First-principles data

WGeSi(001) surface in #12, 18.3 Å film by WC (remark: doubtful: it includes the strain energy of another functional's geometry) -> E_surf 1.52 J/m2
Cs2LiVS4(100) surface in #70, 4.4 Å film by revPBE -> ionization potential (IP) 3.62 eV
LuScPCl(11-20) surface in #160, 5.7 Å film by DFT-PBEsol -> average DOS within approximately ±0.2 eV of the Fermi level 0.654 states/eV per atom
Hf2MoSiC4 in #156, Ta(Hf) (site 1 of 2), 1 in 8 by PET-OMat-S (machine-learned potential) -> substitution energy E_sub 0.46 eV
LiWO3 in #167 by DFT-r2SCAN -> E_form -2.27 eV atom⁻¹
Y2CO(10-10) surface in #166, 4.0 Å film by DFT-PBE -> average DOS within approximately ±0.2 eV of the Fermi level 0.513 states/eV per atom
CoV2O4 spinel by DFT-PBEsol (remark: doubtful) -> average DOS within approximately ±0.4 eV of the Fermi level 0.746 states/eV per atom, spin polarization near E_F 74.31 %, largest single-site spin moment (m_max) 1.991 μ_B [measured: ordered moment = 2.89 μB (cubic spinel, for Co, 5 K, neutron powder diffraction)]
Ga6N3P2As in #1, Vac(Ga)^{×} (site 1 of 6), 24-atom cell by DFT-PBEsol -> average DOS within approximately ±0.4 eV of the Fermi level 0.207 states/eV per atom
TiNi3-type ThPd3 by MACE-MPA-0 (machine-learned potential) -> bulk modulus K 146 GPa
MgZnO2(110) surface in #123, 10.6 Å film by DFT-r2SCAN -> theoretical band gap E_g 1.88 eV [measured: Mg0.5Zn0.5O (alloy): band gap = 4.5 eV (film)]
Hf2TiWSi8 in #21 by DFT-PBE -> lattice constant a 8.433 Å, cell length b 8.725 Å, c 4.892 Å
GeSi3O8 in #65, Si(Ge)^{×}, 48-atom cell by DFT-PBE -> average outward displacement of the defect's nearest neighbors -0.074 Å, maximum atomic displacement in the host lattice 0.081 Å